DFT results

Fe7Pb7F34 (C2/m) was studied in PBEsol+SOC (remark: not the ground state), where its maximum spin magnetic moment on a single atom equals 4.132 Bohr magnetons and its magnitude of the largest atomic orbital magnetic moment equals 0.102 Bohr magnetons.

GdOCl (P4/nmm) (+3% uniaxial strain along [001]) was studied in r2SCAN meta-GGA, where its maximum spin magnetic moment on a single atom equals 6.754 Bohr magnetons, its strain energy equals 1.797 meV/atom and its σ (uniaxial, tension positive) equals 1.174 GPa.

VBr3 (C2/m) (spins alternating (001) planes) was studied in SOGGA11, where its maximum spin magnetic moment on a single atom equals 1.850 Bohr magnetons.

CrPt2In (P4/mmm) (-2.4% biaxial strain in the (001) plane) was studied in WC, where its maximum spin magnetic moment on a single atom equals 3.679 Bohr magnetons.

Experiment gives unstrained K2ReCl6 (Fm-3m) an ordered moment of 2.7 μB (for Re, neutron diffraction). Within DFT (PBEsol), cubic potassium hexachlororhenate ([001] axis strained uniaxially by -1.5%) (remark: not the ground state) is found to have a maximum spin magnetic moment on a single atom of 2.292 Bohr magnetons, a strain energy of 0.363 meV/atom and a σ (uniaxial, tension positive) of -0.241 GPa.

LuCoGaO$_4$ (Cm, monoclinic) was studied in DFT (PBEsol), where its maximum spin magnetic moment on a single atom equals 2.314 Bohr magnetons.

Within HSE06+D3(BJ), VPt$_3$Se$_6$Te$_2$ (P3m1, trigonal) ([11-20] axis strained uniaxially by +1%) is found to have a maximum spin magnetic moment on a single atom of 1.929 Bohr magnetons.

PuOI (P4/nmm, tetragonal) was studied in rVV10, where its maximum spin magnetic moment on a single atom equals 4.366 Bohr magnetons.

CuMnGaS$_3$ (P1, triclinic) (90° spiral spin structure) was studied in WC, where its maximum spin magnetic moment on a single atom equals 4.273 Bohr magnetons and its energy relative to the solution from a ferromagnetic initial guess equals -10.43 meV per Mn atom.

C$_{14}$H$_8$Fe$_2$N$_6$O$_4$S$_4$ (P-1, triclinic) (under 8 GPa pressure) was studied in DFT-LDA, where its maximum spin magnetic moment on a single atom equals 1.504 Bohr magnetons.

In experiments on MnAs (NiAs type, P63/mmc), the ordered moment is 3.5 μB (powder, for Mn, 130 K, magnetic form factor extrapolated to zero scattering vector, neutron diffraction). manganese arsenide (Pnma, orthorhombic) was studied in HSEsol, where its maximum spin magnetic moment on a single atom equals 3.271 Bohr magnetons.

TiVPtS$_6$ (Cm, monoclinic) (ε$_{biax}$ = -3% in the (010) plane) was studied in PBEsol+SOC, where its maximum spin magnetic moment on a single atom equals 0.942 Bohr magnetons and its magnitude of the largest atomic orbital magnetic moment equals 0.028 Bohr magnetons.

Within r2SCAN meta-GGA, Sr2HfNiO6 (P4/mmm) (-2.25% biaxial strain in the (110) plane) is found to have a maximum spin magnetic moment on a single atom of 0.587 Bohr magnetons and an average of the two in-plane principal stresses (tension taken as positive) of -7.979 GPa.

Within HSE06 hybrid DFT, V$_4$CdO$_{10}$ (Amm2, orthorhombic) ([001] axis strained uniaxially by +1.5%) is found to have a maximum spin magnetic moment on a single atom of 0.777 Bohr magnetons.

HgNiC4N4S4 (I-4) was studied in vdW-DF-C09, where its maximum spin magnetic moment on a single atom equals 1.467 Bohr magnetons.

Within r2SCAN meta-GGA, CoAl2SO8 (Cmmm) (-1.6% biaxial strain in the (001) plane) is found to have a maximum spin magnetic moment on a single atom of 0.754 Bohr magnetons and an average of the two in-plane principal stresses (tension taken as positive) of -8.100 GPa.

Within r2SCAN meta-GGA, TiTaO4 (Cmc21) is found to have a maximum spin magnetic moment on a single atom of 0.893 Bohr magnetons.

Within r2SCAN meta-GGA, Ga2CrTeO8 (Cmmm) (on the lattice of In2CrTeO8) is found to have a maximum spin magnetic moment on a single atom of 2.300 Bohr magnetons.

LiOsBi$_2$O$_6$ (R3, rhombohedral) was studied in TASK, where its maximum spin magnetic moment on a single atom equals 2.251 Bohr magnetons.

Within r2SCAN+rVV10, InFeI$_3$ (C2/m, monoclinic) is found to have a maximum spin magnetic moment on a single atom of 3.436 Bohr magnetons.

HoY$_2$O$_4$I (P4/mmm, tetragonal) was studied in HSE06 hybrid DFT, where its maximum spin magnetic moment on a single atom equals 3.933 Bohr magnetons.

Experiment gives CrPO4 (Cmcm) an ordered moment of 2.55 μB (for Cr, 5 K, powder neutron diffraction). β-CrPO4 (Cmcm) (spins alternating (110) planes) was studied in mBJ, where its maximum spin magnetic moment on a single atom equals 2.752 Bohr magnetons.

CdMnS$_2$ (Cm, monoclinic) (ε$_{biax}$ = -0.5% in the (100) plane) was studied in SCAN, where its maximum spin magnetic moment on a single atom equals 4.291 Bohr magnetons.

Sc2Fe3Ir (R-3m) (spins parallel) was studied in HSE06 hybrid DFT, where its maximum spin magnetic moment on a single atom equals 2.868 Bohr magnetons.